First-principles data

TcW15 (space group Pm-3m) / r2SCAN meta-GGA / E_form 0.02 eV atom⁻¹
AlYBr6 (space group C2/c) / r2SCAN meta-GGA / E_form -1.70 eV atom⁻¹
AlMnLa3S7 (space group P63) / r2SCAN meta-GGA / E_form -2.08 eV atom⁻¹
TaHfSrKN4 (space group P2/m) / r2SCAN meta-GGA / E_form -1.30 eV atom⁻¹
CsK3Li4Ba2Ni2As4S4 (space group Pmmn) / r2SCANh / E_form -1.20 eV atom⁻¹
Sn3Ni5Li (space group P6322) / r2SCAN meta-GGA / E_form -0.16 eV atom⁻¹
Zr2CS2 (space group P-3m1) / r2SCAN meta-GGA / E_form -1.38 eV atom⁻¹
Al2Zn (space group P-3m1) / r2SCAN meta-GGA / E_form 0.02 eV atom⁻¹
TiCa2O4 (space group Pbam) / r2SCAN meta-GGA / E_form -3.34 eV atom⁻¹
Pd3Hf (space group I4/mmm) / r2SCAN meta-GGA / E_form -0.81 eV atom⁻¹; vs experiment: Pd3Hf (P63/mmc): formation enthalpy = -354 kJ/mol (powder, direct synthesis calorimetry)
Ti21Sc6C26 (space group R-3m) / r2SCAN meta-GGA / E_form -0.84 eV atom⁻¹
cupric molybdate (space group Cmcm) / r2SCAN meta-GGA / E_form -1.60 eV atom⁻¹; vs experiment: CuMoO4 (P-1): formation enthalpy = -1.63 eV/atom (298 K)
BeKN (space group Cmce) / r2SCAN meta-GGA / E_form -0.63 eV atom⁻¹
chalcopyrite silver gallium disulfide (space group I-42d) / PBE0 / E_form -0.65 eV atom⁻¹; vs experiment: formation enthalpy = -302.8 kJ/mol (298 K, EMF)
Ca3GeS4 (space group Pmmn) / HSE06 hybrid DFT / E_form -1.75 eV atom⁻¹
Ag5Mg3 (space group P-4m2) / r2SCAN meta-GGA / E_form -0.15 eV atom⁻¹
Al3NiTa2 (space group R-3m) / r2SCAN meta-GGA / E_form -0.52 eV atom⁻¹
AgIrS2 (space group R-3m) / r2SCAN+rVV10 / E_form -0.37 eV atom⁻¹
scandium sesquitelluride (space group P2/m), NSP calculation / r2SCAN+rVV10 / E_form -1.41 eV atom⁻¹
Ni9Mg2Ca (space group R-3m) / r2SCAN meta-GGA / E_form -0.13 eV atom⁻¹
Nb3Ge2 (space group P4/mbm) / r2SCAN meta-GGA / E_form -0.49 eV atom⁻¹
Ga3Pt2Li2Si (space group P-4m2) / r2SCAN meta-GGA / E_form -0.58 eV atom⁻¹
TiScSi (space group P-62m) / r2SCAN meta-GGA / E_form -0.67 eV atom⁻¹
barium trititanate (space group P21/m) / r2SCAN meta-GGA / E_form -3.36 eV atom⁻¹
Au3Pt7Se20 (space group P2/m) / r2SCAN+rVV10 / E_form -0.28 eV atom⁻¹
Zr2CO (space group P4/mmm) / r2SCAN meta-GGA / E_form -1.87 eV atom⁻¹
Ru15Ti16Te (space group Fm-3m) / r2SCAN meta-GGA / E_form -0.74 eV atom⁻¹
NaAlCr4Te8 (space group F-43m) / r2SCAN meta-GGA / E_form -0.53 eV atom⁻¹
Cu3ReAs2Se2 (space group Cmm2) / r2SCAN meta-GGA / E_form -0.13 eV atom⁻¹
WVTe4 (space group Pmn21) / r2SCAN+rVV10 / E_form -0.24 eV atom⁻¹
beta-plumbic oxide (space group P42/mnm) / r2SCAN+rVV10 / E_form -1.03 eV atom⁻¹; vs experiment: formation enthalpy = -277.4 kJ/mol (plattnerite, 298.15 K)
GaCdCu2O4 (space group I-42m) / r2SCAN meta-GGA / E_form -1.15 eV atom⁻¹